Simulation summary

formula  symmetry  system  experimental value  functional  remark  bulk modulus B [GPa]
α-GeTe  R3m  -  bulk modulus 49.9 GPa  PBEsol  -  41
chalcopyrite As₂CdSn  -  -  -  revPBE  -  46
orthorhombic AsCaClSr  Pmmm  -  -  PET-OMat-S (machine-learned potential)  -  36
monoclinic HgP₄  P2₁/c  -  -  r²SCAN  -  44
luzonite-type Ga3InP4  P-43m  -  -  PBEsol  -  79
trigonal Se  P3221  -  bulk modulus 14.9 GPa (single crystal, high-pressure single-crystal X-ray diffraction)  PBEsol  doubtful: it relaxed to a cell whose proportions differ from the given one's by over 8%  29
trigonal Cd₂S₃Zn  P3m1  constrained to the Cd₂ZnSe₃ lattice  -  PBE  -  29
HgCd4S3Se2  R3m  -  -  MACE-MPA-0 (machine-learned potential)  -  45
CdHg2Te3  P3m1  -  -  PBE  -  34
tetragonal O₆SbSr₂V  P4/mmm  -  -  PET-OMat-S (machine-learned potential)  -  146
cubic HK  Fm-3m  -  bulk modulus 15.6 GPa (powder, high-pressure X-ray diffraction)  PBE  -  14
trigonal Cd₄Hg₂SSe₅  P3m1  -  -  PBE  -  45
triclinic CaNa₂O₄Zr  P-1  -  -  MACE-MPA-0+D3(BJ) (machine-learned potential)  -  89
rhombohedral GeMg₂O₆Ti  R3  -  -  PBE  -  165
tetragonal Mg₆S₃Se₂Te  P4/mmm  -  -  SevenNet-l3i5 (machine-learned potential)  -  64
2H-S₂W  -  -  bulk modulus 61 GPa  LDA  -  70
TiN  Fm-3m  on the lattice of VN  unstrained TiN (rock-salt, Fm-3m): bulk modulus 318 GPa  MACE-MPA-0 (machine-learned potential)  -  507
orthorhombic BaO₆SrZr₂  Pmm2  -  -  PBEsol  -  154
β-N₄Sn₃  -  -  N4Sn3 (γ, spinel, Fd-3m): bulk modulus 149 GPa (equation of state)  SevenNet-l3i5+D3(BJ) (machine-learned potential)  -  108
monoclinic NbS₄W  Cm  -  -  GFN1-xTB (tight binding)  -  57
tetragonal ClFNa₂  P4/mmm  -  -  LDA  -  39
ScTi6W  P-6m2  -  -  PET-OMAD-S (machine-learned potential)  -  120
CsCl-type GaIr  Pm-3m  constrained to the IrAl lattice  -  PW91  doubtful: differences from other cells or methods may come from unequal k-meshes, smearings or other settings  296
monoclinic CrHf₂N₄Ti  P2/m  -  -  MACE-MPA-0 (machine-learned potential)  -  214